Simulation summary

[DFT-PBEsol] V₃Ge in Pm3̄m, on the lattice of Nb3Ge (remark: doubtful): average electron speed at the Fermi level = 1.589 10⁵ m/s
[DFT-PBEsol] antifluorite Li₂Se, +1% biaxial strain in the (110) plane: E(ε) − E(0) = 0.833 meV per atom, average of the two in-plane principal stresses (tension taken as positive) = 0.779 GPa
[DFT-PBE] Bi₆Cd₈NaCs in Pmmm, -0.75% biaxial strain in the (001) plane: DOS within ~0.4 eV of E_F = 0.288 states/eV per atom, average of the two in-plane principal stresses (tension taken as positive) = -0.140 GPa
[optB88-vdW] AlMgLuC₂ in P4̄m2: calculated energy band gap = 0.45 eV
[DFT (LDA)] NbVCN in Pmm2: DOS within ~0.2 eV of E_F = 0.504 states/eV per atom
[PBE0@PBE] 10H-ZnS in P63mc, started as P63mc (form 1): calculated energy band gap = 4.18 eV [experiment: ZnS (phase not stated): band gap 3.67 eV (bulk)]
[DFT-PBEsol] Al₂InN₃ in P3m1, +3% uniaxial strain along [11-20]: calculated minimum vertical band gap = 0.952 eV
[MACE-MPA-0+D3(BJ) (machine-learned potential)] alpha-Si₃N₄, +1% uniaxial strain along [1-100]: atomic volume = 10.5 Å^3/atom [experiment: unstrained Si3N4 (P31c): volume 10.49 Å³/atom (diffraction)]
[DFT-PBEsol] RuVHf₂ in P4/mmm: atomic volume = 16.7 Å^3/atom
[PET-OMAD-S (machine-learned potential)] Ca2Mg4SbBi3 in P3m1: bulk elastic modulus = 37 GPa
[HSEsol] SnF₄ in I4/mmm: calculated energy band gap = 5.09 eV
[DFT-PBE] ZnCd₂S₂Se in P3m1: a-axis lattice constant = 4.130 Å, c-axis lattice parameter = 10.25 Å, calculated density = 4.750 g/cm³, mean distance to the closest neighbouring atom = 2.511 Å, distance from zinc to the closest atom in its first coordination shell = 2.472 Å, longest Zn bond length in the first coordination shell = 2.473 Å
[r2SCAN+rVV10] MoCu₂Na₂O₆ in C2 (remark: doubtful): direction-averaged hole mass m_h (harmonic mean) = 5.073 m0
[DFT-PBE] Fe₂₁WVC₆ in F4̄3m: net spin moment = 1.21 μB per atom
[PW91] AlInN₂ in P3m1, at 6 GPa: calculated minimum vertical band gap = 1.015 eV [experiment: Al0.5In0.5N (alloy, wurtzite, P63mc): optical gap 2.56 eV (film, sputtered on sapphire, degenerate n-type 10^20-10^21 cm-3, Burstein-Moss shifted)]
[DFT-PBEsol] Ga₃B₃N₅As in P3m1, -1.6% biaxial strain in the (0001) plane (remark: doubtful): DOS within ~0.4 eV of E_F = 0.112 states/eV per atom